Within r²SCAN, orthorhombic BaTiO3 is found to have a mean atomic volume of 13.0 Å3/atom. As measured, it has a volume of 12.87 Å³/atom (diffraction). NiTaO4 (I41md) was studied in r2SCAN+U, where its mean atomic volume equals 10.7 Å3/atom. Within r2SCAN+rVV10, Ba(SH)I (P63mc) is found to have a mean atomic volume of 33.1 Å3/atom. YAl2Ge2 (P-3m1) was studied in r²SCAN, where its mean atomic volume equals 20.7 Å3/atom. Experiment gives it a volume of 20.52 Å³/atom (diffraction). Within r²SCAN, YPdTl (P-62m) is found to have a mean atomic volume of 22.1 Å3/atom. In the lab, it shows a volume of 21.67 Å³/atom (diffraction). CaGe4O9 (C2) was studied in r²SCAN, where its mean atomic volume equals 12.1 Å3/atom. LaZrTa3O11 (C2) was studied in r²SCAN, where its mean atomic volume equals 13.4 Å3/atom. Within HSE06+D3, AgCuCdSiSe4 (I-4) is found to have a mean atomic volume of 23.1 Å3/atom.